Calculated properties

monoclinic Li2GdSiN3 (C2/m) was studied in HSE, where its computed direct gap Eg^dir equals 3.54 eV and its computed band gap with SOC equals 3.29 eV.
Within HSE, monoclinic Cs11La13N2Se18S5 (Pm) is found to have a computed direct gap Eg^dir of 2.18 eV.
cubic Mg2Sn3Se8 (P4332) was studied in HSE, where its computed direct gap Eg^dir equals 1.21 eV.
GaSe (P-6m2) was studied in HSE, where its computed direct gap Eg^dir equals 1.64 eV. Experimentally, GaSe (P-6m2) has a smallest direct gap of 2.13 eV (10 K, quoted from Cingolani 1988).
Ta2WSiTe6 (Pnma) was studied in r2SCAN+rVV10, where its computed direct gap Eg^dir equals 0.56 eV.
Within r2SCAN+D4, monoclinic SbAsOSeS (P21/c) is found to have a computed direct gap Eg^dir of 2.35 eV.
Within r2SCANh, ThNH (R-3m) is found to have a computed direct gap Eg^dir of 2.80 eV, a computed band gap with SOC of 2.56 eV, a crystal density of 9.00 g/cm³ and a formation energy with respect to competing phases of 20 meV atom⁻¹.
orthorhombic AgAl3P2S2 (Pmc21) was studied in HSE, where its computed direct gap Eg^dir equals 3.06 eV.